Calculated properties

Re1 S2 Se4 Ta2 in P3m1, no. 156; rev-vdW-DF2; volume: 21.3 Å3/atom
Ag4 Au2 Ni1 Pt1 in Pm, no. 6, -1.5% biaxial strain in the (001) plane; EAM (force field); volume: 15.7 Å3/atom
Rh1 Sr2 Zn1 in P2_1/m, no. 11; PET-OMat-S (machine-learned potential); volume: 28.7 Å3/atom
As1 Cd2 Ge1 P3 Sn1 in Cm, no. 8; GGA-PBEsol; volume: 24.3 Å3/atom
thiourea (CH4N2S) in Pnma, no. 62; PET-OMAD-S+D3(BJ) (machine-learned potential); volume: 10.2 Å3/atom [lab value: volume = 11.27 Å³/atom (diffraction)]
F6 In1 V1 in Fm-3m, no. 225; r2SCAN meta-GGA; volume: 16.1 Å3/atom
C51H33Cl3O4S4 in P1, at 2 GPa; rVV10; volume: 9.7 Å3/atom [lab value: C51H33Cl3O4S4 (P1) at ambient pressure: volume = 11.00 Å³/atom (150 K, diffraction)]
Co1 Ir2 Pd1 Si2 in P3m1, no. 156; r2SCAN+rVV10; volume: 13.0 Å3/atom
Ni3 Se4 V1 in Ima2, no. 46; PET-OMat-S (machine-learned potential); volume: 19.2 Å3/atom
Ir3 Re2 Zn1 in P4/mmm, no. 123; MACE-MPA-0 (machine-learned potential); volume: 14.5 Å3/atom
Co4 Ge4 Nb1 Ti2 in Immm, no. 71, -0.75% biaxial strain in the (010) plane; r2SCAN meta-GGA; volume: 13.4 Å3/atom
Al4 As3 Bi3 In2 in P3m1, no. 156; r2SCAN meta-GGA; volume: 29.2 Å3/atom